Simulation summary

Experiment gives LaCo2P2 (I4/mmm) at ambient pressure a = 3.815, c = 11.04 Å. At the r²SCAN level, ThCr2Si2-type LaCo2P2 in I4/mmm (at 2 GPa) shows a lattice constant a of 3.791 Å, a lattice constant c of 10.91 Å, a density of 6.750 g/cm³, a mean distance to the nearest neighbour of 2.382 Å, a shortest distance from P to its first shell of neighbours of 2.194 Å and a longest distance from P to its first shell of neighbours of 2.194 Å.

In experiments on BaPtGe3 (I4mm), a = 4.564, c = 10.234 Å (293 K, diffraction). According to r²SCAN, BaPtGe3 in I4mm has a lattice constant a of 4.598 Å, a lattice constant c of 10.25 Å, a density of 8.438 g/cm³ and a mean distance to the nearest neighbour of 2.717 Å.

According to r²SCAN, Ba3La4O9 in R32 has a lattice constant a of 6.371 Å, a lattice constant c of 27.01 Å, a density of 5.834 g/cm³ and a mean distance to the nearest neighbour of 2.406 Å.

According to r²SCAN, Y2ScInN4 in I4/mmm has a lattice constant a of 4.753 Å, a lattice constant c of 9.541 Å, a density of 6.066 g/cm³, a mean distance to the nearest neighbour of 2.329 Å, a shortest distance from N to its first shell of neighbours of 2.248 Å and a longest distance from N to its first shell of neighbours of 2.523 Å.

According to HSE06, Rb2LiIrI6 in P-3m1, trigonal (at 2 GPa) has a lattice constant a of 7.722 Å, a lattice constant c of 6.677 Å, a density of 5.450 g/cm³, a mean distance to the nearest neighbour of 2.911 Å, a shortest distance from Rb to its first shell of neighbours of 3.793 Å and a longest distance from Rb to its first shell of neighbours of 3.861 Å.

According to r²SCAN, TlTaF6 in R-3m has a lattice constant a of 7.754 Å, a density of 6.122 g/cm³ and a mean distance to the nearest neighbour of 2.037 Å.

According to HSE06, Pb3Sn3SeS5 in Cm, monoclinic (-1.5% biaxial strain in the (100) plane) has a lattice constant a of 7.138 Å, a lattice constant b of 12.05 Å, a lattice constant c of 7.864 Å, a density of 6.262 g/cm³, a mean distance to the nearest neighbour of 2.757 Å and a shortest distance from Pb to its first shell of neighbours of 2.781 Å.

According to HSE06+D3, CNH6F in R3m, rhombohedral has a lattice constant a of 4.368 Å, a density of 1.154 g/cm³, a mean distance to the nearest neighbour of 1.126 Å, a shortest distance from F to its first shell of neighbours of 1.594 Å and a longest distance from F to its first shell of neighbours of 1.594 Å.